First-principles data

[HSEsol] KCoF₃ (potassium cobalt fluoride) (P4/mmm, No. 123), -1% uniaxial strain along [100]: largest single-site spin moment (m_max) = 2.768 Bohr magnetons [observed: unstrained KCoF3 (P4/mmm): ordered moment 3.33 μB (powder, for Co, neutron diffraction)]
[DFT (r2SCAN)] Ag₂CrOF₄ (Cmc2₁, No. 36): largest single-site spin moment (m_max) = 2.420 Bohr magnetons
[vdW-DF-cx] Bi2FeAlO6 (R3), +3% biaxial strain in the (0001) plane, other dimensions held (remark: not the ground state): largest single-site spin moment (m_max) = 3.948 Bohr magnetons
[RPBE] CrPS4 (C2/m), -0.75% biaxial strain in the (001) plane: largest single-site spin moment (m_max) = 2.650 Bohr magnetons [observed: unstrained CrPS4 (C2/m): ordered moment 2.8 μB (for Cr, 3 K, neutron powder diffraction)]
[DFT (r2SCAN)] BaMn2As2O10 (Fddd): largest single-site spin moment (m_max) = 3.370 Bohr magnetons
[DFT (PBE)] TaCo₂ (Fd3̄m, No. 227), on the lattice of HfCo2: largest single-site spin moment (m_max) = 0.485 Bohr magnetons
[PBE+U] K₂Co₂Ge₂O₇ (Ama2, No. 40): largest single-site spin moment (m_max) = 2.680 Bohr magnetons
[DFT (PBEsol)] cubic tricobalt tetroxide: largest single-site spin moment (m_max) = 2.204 Bohr magnetons [observed: ordered moment 3.02 μB (normal spinel, for Co)]
[DFT (LDA)] MnSe (P63/mmc) (remark: not the ground state): largest single-site spin moment (m_max) = 2.763 Bohr magnetons
[PBE+U] Na2V2O5F2 (C2/c): largest single-site spin moment (m_max) = 0.000 Bohr magnetons
[PBE0] α-quartz-type ferric phosphate (P3₁21, No. 152), -1.5% biaxial strain in the (11-20) plane, other dimensions held (remark: not the ground state): largest single-site spin moment (m_max) = 4.204 Bohr magnetons [observed: FePO4 (Pnma): ordered moment 4.15 μB (for Fe, at 2 K, by neutron diffraction, on a powder)]
[DFT (r2SCAN)] Sc₄Ni₃O₆F₆ (I4̄3m, No. 217): largest single-site spin moment (m_max) = 1.720 Bohr magnetons
[DFT (PBEsol)] Mg₃CoF₈ (Cmmm, No. 65), -1% biaxial strain in the (100) plane: largest single-site spin moment (m_max) = 2.682 Bohr magnetons, energy relative to the unstrained structure = 2.289 meV/atom, mean in-plane normal stress in the tension-positive convention = -2.729 GPa
[DFT (r2SCAN)] inverse Heusler Ti₂CoSi: largest single-site spin moment (m_max) = 1.410 Bohr magnetons
[DFT (PBE)] YFe₂Co (R3̄m, No. 166): largest single-site spin moment (m_max) = 2.360 Bohr magnetons
[DFT (PBEsol)] layered perovskite potassium tetrafluoromanganate(II): largest single-site spin moment (m_max) = 4.442 Bohr magnetons [observed: ordered moment 4.54 μB (K2NiF4 type, single crystal, for Mn, 4.2 K, neutron scattering)]